First-principles data

| compound | symmetry | system | experimental value | theory | remark | result |
|---|---|---|---|---|---|---|
| NaI | Fm-3m | -4.5% uniaxial strain along [111], other dimensions held | - | PBE+D3 | - | reciprocal of the direction-averaged inverse hole effective mass 0.710 mₑ; energy relative to the unstrained structure 6.131 meV/atom; applied uniaxial stress (σ > 0 for tension) -1.397 GPa |
| trigonal In2AsSb | P3m1, no. 156 | at a pressure of 4.5 GPa | - | AM05 | - | volume per atom 29.2 Å^3/atom |
| Ga3AlP4 | Pmm2 | -1% uniaxial strain along [001] | - | PET-OMat-S (machine-learned potential) | - | energy relative to the unstrained structure 0.593 meV/atom; applied uniaxial stress (σ > 0 for tension) -0.888 GPa |
| tetragonal Cd2MgN2 | I4/mmm, no. 139 | - | - | MACE-MPA-0 (machine-learned potential) | - | elastic stiffness constant C44 10.88 GPa |
| CdZn4Te5 | I-4m2 | at 4 GPa | - | bond-order (force field) | - | volume per atom 26.8 Å^3/atom |
| alpha-cristobalite SiO2 | P41212 | - | - | BKS (force field) | - | total-energy difference E − E_P1 -163.6 meV/atom |
| tetragonal Sc3InN4 | P4/mmm, no. 123 | - | - | DFT-PBE | - | formation enthalpy -1.33 eV atom⁻¹ |
| trigonal magnesium germanium nitride | P3m1, no. 156 | - | - | SCAN | doubtful: the gap is so narrow that the bands may be inverted | reciprocal of the direction-averaged inverse hole effective mass 0.400 mₑ |
| Zn4SSe2Te | Amm2 | - | - | revPBE+D3(BJ) | - | reciprocal of the direction-averaged inverse hole effective mass 0.254 mₑ |
| half-Heusler TaFeSb | - | under uniaxial strain of +3% in the [110] direction, other dimensions fixed | - | DFT-PBE | - | lowest zone-center optical phonon frequency (negative if imaginary) 158.8 cm^-1; average electronic part of the relative permittivity 21.98; static refractive index n(0) averaged over directions 4.688 |
| TiNbN2 | Imma | - | - | WC | - | formation enthalpy -1.78 eV atom⁻¹ |
| tetragonal SrCaAsBr | P4/mmm, no. 123 | - | - | DFT-PBE | - | volume per atom 30.1 Å^3/atom |
| tetragonal BaMnSb2 | I4/mmm, no. 139 | +1% biaxial strain parallel to (001), zero out-of-plane strain | BaMnSb2 (I4/mmm): ordered moment 3.95 μB (for Mn, at 4 K, by neutron diffraction, on a single crystal) | DFT-PBE | - | largest local spin magnetic moment μ_spin 3.819 μB; energy relative to the unstrained structure 1.806 meV/atom; ⟨σ_∥⟩ (tension positive) 0.927 GPa |
| ferroelectric lithium metaniobate | - | - | smallest direct gap 4.12 eV (optical absorption) | HSE06@PBE | - | calculated minimum vertical band gap 5.483 eV |
| hexagonal actinium mononitride | P63mc, no. 186 | (0001) plane strained biaxially by +1.5% | - | DFT-r2SCAN | - | lowest zone-center optical phonon frequency (negative if imaginary) 70.56 cm^-1 |
| orthorhombic Pt3Ni3Al2 | Pmmm, no. 47 | - | - | PET-OMat-S (machine-learned potential) | - | formation enthalpy -0.62 eV atom⁻¹ |
| trigonal Ag3Bi2PSe6 | P-3m1, no. 164 | - | - | DFT-r2SCAN | doubtful | electronic DOS in a window of about ±0.4 eV centered on the Fermi energy 0.083 states/eV per atom |
| fluorite-type CoSi2 | Fm-3m | +0.8% biaxial strain in the (001) plane | - | DFT-r2SCAN | without LO-TO splitting | highest-frequency Γ mode without LO–TO splitting 348 cm^-1 |
| rhombohedral Y3Mn2Sb3O14 | R-3m, no. 166 | - | - | PBE+U | - | net magnetization 0.00 μB/atom |
| orthorhombic W2S3Se | Pmn21, no. 31 | - | - | r2SCAN+D3(BJ) | - | formation enthalpy -0.89 eV atom⁻¹ |
| Pt3SeS5 | - | freestanding sheet, under an in-plane biaxial strain of +1.5% | - | rSCAN | - | energy relative to the unstrained structure 5.755 meV/atom; average in-plane stress σ_2D (+ tensile, − compressive) 1.706 N/m |
| InAlP2 | P-4m2 | -3% uniaxial strain along [001] | - | GFN1-xTB (tight binding) | - | lowest zone-center optical phonon frequency (negative if imaginary) 65.86 cm^-1 |
| rhombohedral AgNbP2 | R-3m, no. 166 | - | - | DFT-PBEsol | - | volume per atom 16.4 Å^3/atom |
| layered lithium cobaltate | R-3m, no. 166 | - | a = 2.816, c = 14.08 Å (powder X-ray diffraction), density 5.1 g/cm³ (layered, theoretical density) | DFT-PBE | - | a 2.848 Å; lattice constant c 13.99 Å; mass density 4.962 g/cc; ⟨d_NN⟩ 1.975 Å; shortest Co–X distance (X any atom) 1.930 Å |